Computed values

Sb3Te2S [P-3m1] / hybrid DFT (HSE06) (remark: without spin-orbit coupling) / calculated band-gap energy 0.0 eV
trigonal Na2PdC2 [P-3m1] / hybrid DFT (HSE06) / calculated band-gap energy 1.5 eV [measured: smallest direct gap = 2.09 eV (powder, diffuse reflectance)]
hexagonal CaP (calcium monophosphide) [P-62m] / DD-r²SCANH / calculated band-gap energy 1.3 eV
monoclinic HgAu2SiSe3S [Cm] / hybrid DFT (HSE06) / calculated band-gap energy 1.2 eV
pyrochlore Lu2V2O7 [Fd-3m] / r²SCANh / calculated band-gap energy 1.2 eV
rhombohedral In6WO12 [R-3] / r²SCANh / calculated band-gap energy 3.6 eV
monoclinic Ge5Te6 [C2/c] / HSEsol / calculated band-gap energy 0.2 eV
orthorhombic YRhSi [Pnma] / DFT (r2SCAN) / calculated band-gap energy 0.0 eV
ZrSnO4 [Cmmm] / PBE0 / calculated band-gap energy 4.7 eV
Ag2CuAsS4 [I-4] / hybrid DFT (HSE06) / calculated band-gap energy 1.3 eV
defect chalcopyrite zinc indium selenide / HSE06 with spin-orbit coupling / calculated band-gap energy 1.8 eV [measured: band gap = 1.82 eV (defect chalcopyrite, 298 K)]
monoclinic Cu2MoO5 [C2/m] / hybrid DFT (HSE06) / calculated band-gap energy 3.1 eV
monoclinic Ca3Nb2O8 [C2/m] / hybrid DFT (HSE06) / calculated band-gap energy 5.5 eV
Ga2Si2O7 [P21/c] / hybrid DFT (HSE06) / calculated band-gap energy 5.8 eV
monoclinic HgZn2Te3 [Cc] / G0W0 with spin-orbit coupling / calculated band-gap energy 1.3 eV
rhombohedral LiBe4P3 [R-3m] / hybrid DFT (HSE06) / calculated band-gap energy 1.4 eV
orthorhombic Ca2ZrO4 [Pbam] / hybrid DFT (HSE06) / calculated band-gap energy 5.5 eV
cubic YMgCu4 [F-43m] / DFT (r2SCAN) / calculated band-gap energy 0.0 eV
cubic KClO4 (potassium perchlorate) [F-43m] / hybrid DFT (HSE06) / calculated band-gap energy 7.1 eV [measured: KClO4 (Pnma): band gap = 6.0 eV (approximate value)]
InMoO3 [P-1] / r²SCAN+U / calculated band-gap energy 1.5 eV
cubic Mn2In2O7 [Fd-3m] / hybrid DFT (HSE06) / calculated band-gap energy 2.6 eV
tetragonal Li3AuO3 [P42/mnm] / hybrid DFT (HSE06) / calculated band-gap energy 3.6 eV
Dy2NiReO6 [P21/c] / r²SCAN+U (remark: 4f levels left out) / calculated band-gap energy 1.2 eV
ZnCN2 [I-42d] / hybrid DFT (HSE06) / calculated band-gap energy 4.9 eV [measured: band gap = 4.32 eV (indirect gap)]
PbAl4O8 [C2/m] / hybrid DFT (HSE06) / calculated band-gap energy 3.9 eV
LaAsP [P21/c] / hybrid DFT (HSE06) / calculated band-gap energy 0.3 eV
tetragonal NaAcS2 [I41/amd] / hybrid DFT (HSE06) / calculated band-gap energy 3.6 eV
monoclinic SrPrCuGaO5 [Cc] / DFT (r2SCAN) (remark: 4f levels left out) / calculated band-gap energy 0.7 eV
tetragonal Mg2HgZn2Se5 [I-4m2] / hybrid DFT (HSE06) / calculated band-gap energy 1.9 eV
orthorhombic YCoAl2 [Cmcm] / DFT (r2SCAN) / calculated band-gap energy 0.0 eV
monoclinic Ba2LaRuO6 [C2/m] / hybrid DFT (HSE06) / calculated band-gap energy 2.4 eV
monoclinic LaSbS3 [P21/c] / HSE06+D3 / calculated band-gap energy 2.2 eV